PBEsol run on SrZnCuGe2 (I-4m2) (remark: doubtful: two programs disagree under PBEsol) finished: softest optical mode frequency at q = 0 (negative if unstable) = 48.97 cm^-1
LDA run on Cu₂ZnSnS₂Te₂ (Fmm2, no. 42) finished: computed Eg = 0.00 eV
HSE06 run on HfSeTe (F-43m, no. 216) finished: computed min. direct gap = 0.282 eV
r2SCAN run on Ba2YAu5S6 (C2/m), on the lattice of Ba2YAg5S6 finished: computed Eg = 1.00 eV
PBEsol+D3(BJ) run on CsSnF₂Br (Cm, no. 8), uniaxially strained by -0.75% along [010] finished: volume = 27.0 Å^3/atom
MVS run on PdAu₂Sn₄ (R-3m, no. 166), uniaxially strained by +2% along [0001] finished: computed Eg = 0.00 eV
r2SCAN run on AgGeP (R3m, no. 160) finished: me* = 0.19 m₀
PET-OMAD-S (machine-learned potential) run on MgLa₂Al (Fm-3m, no. 225) finished: softest optical mode frequency at q = 0 (negative if unstable) = 105.5 cm^-1
r2SCAN run on In₂Ga₂SbAs₃ (P4mm, no. 99) (remark: doubtful: the cell and its end members may not have kept one structure) finished: mixing energy relative to InGaSb₂ and InGaAs₂ in the P4/nmm structure = 3.553 meV/atom
GW (G₀W₀@r²SCAN) run on InZnF₃ (Pm-3m, no. 221) finished: computed min. direct gap = 5.139 eV
SevenNet-0 (machine-learned potential) run on MgCoGa (I4mm, no. 107), cell parameters taken from MgRuGa finished: softest optical mode frequency at q = 0 (negative if unstable) = 138.7 cm^-1
HSE12 run on Ta₅Rh (P4/mmm, no. 123) (remark: without LO-TO splitting) finished: maximum zone-center phonon frequency (no LO-TO splitting) = 197 cm^-1
r2SCAN run on copper selenophosphate (P-43m, no. 215) finished: volume = 20.5 Å^3/atom; vs lab value: Cu3PSe4 (Pmn21): volume = 20.45 Å³/atom (diffraction)
evGW0@r²SCAN run on PbHg₄Se₅ (Imm2, no. 44) finished: computed min. direct gap = 1.111 eV
HISS run on Al₅N₂AsSb₂ (R3m, no. 160) (remark: doubtful: it relaxed to a cell whose proportions differ from the given one's by over 8%) finished: density of states N(E) averaged over approximately EF ± 0.2 eV = 0.130 states/eV per atom
HSE06 run on SnSi₃ (P-4m2, no. 115), under an applied pressure of 1 GPa finished: computed min. direct gap = 1.048 eV
HSE06 run on Rb₃KSe₂ (P-4m2, no. 115) finished: me* = 0.33 m₀
BEEF-vdW run on Ni₃In₂Bi (P-6m2, no. 187) finished: ΔEf = -0.07 eV per atom
PBEsol run on ZnSc₂O (R3m, no. 160), cell parameters taken from MgSc₂O (remark: without LO-TO splitting) finished: maximum zone-center phonon frequency (no LO-TO splitting) = 385 cm^-1
PBEsol run on Al₂Se₅ (I4/m, no. 87) (remark: without LO-TO splitting) finished: maximum zone-center phonon frequency (no LO-TO splitting) = 399 cm^-1
HSE06 run on SrCaCd4O6 (C2) finished: ρ_calc = 6.778 g cm⁻³, mean nearest-neighbour (NN) spacing = 2.318 Å, cell parameter a = 5.822 Å, lattice parameter b = 10.21 Å, c-axis length = 5.856 Å, β (conventional cell) = 108.7 °
HSE06 run on Pt₆CuSb (Fm-3m, no. 225) finished: volume = 15.4 Å^3/atom
PBEsol run on CaCoSn (P4/nmm, no. 129) finished: volume = 21.5 Å^3/atom
HSE06 run on CsKPdGe₂ (P-6m2, no. 187), +1% (10-10) biaxial strain finished: volume = 44.1 Å^3/atom
HSE12s run on Cu7Ga (Fm-3m) finished: computed Eg = 0.00 eV
r²SCAN+rVV10 run on Cs₂BaMnBr₆ (P-3m1, no. 164) finished: ΔEf = -2.10 eV per atom
PET-OMat-S (machine-learned potential) run on ScGaAlN₃ (P3m1, no. 156), uniaxially strained by +0.5% along [1-100] finished: directionally averaged lattice thermal conductivity κL at 300 K = 6.426 W/m-K, in-plane (⊥ c) lattice thermal conductivity at 300 K = 7.046 W/m-K, lattice thermal conductivity κL along c at 300 K = 5.187 W/m-K, directionally averaged lattice thermal conductivity at 300 K without isotope scattering = 6.439 W/m-K
rVV10 run on Mo₃TaSe₆Te₂ (P2/m, no. 10) (remark: without LO-TO splitting) finished: maximum zone-center phonon frequency (no LO-TO splitting) = 274 cm^-1
PBEsol run on ZrZnSi (P-6m2, no. 187) finished: density of states N(E) averaged over approximately EF ± 0.2 eV = 0.157 states/eV per atom, average vF = 4.448 10⁵ m/s, free-carrier plasma energy averaged over all directions = 2.475 eV, in-plane Drude plasma frequency = 2.400 eV, intraband plasma energy for polarisation parallel to the c axis = 2.618 eV, ρ0λ averaged over transport directions = 41.54 10⁻¹⁶ Ω m²
HSEsol run on niobium monoarsenide (R3m, no. 160), cell parameters taken from ZrAs finished: computed Eg = 0.00 eV; vs lab value: unstrained NbAs (I41md): band gap = 0 eV (metallic, no gap)
PET-OMat-S (machine-learned potential) run on InGa₃N₃As (Cm, no. 8), +3% (010) biaxial strain finished: volume = 15.8 Å^3/atom
PET-OMat-S (machine-learned potential) run on hcp elemental iron, [0001]–[1-100] shear strain: +0.75% finished: energy relative to the unstrained structure = 0.203 meV/atom, τ = 0.833 GPa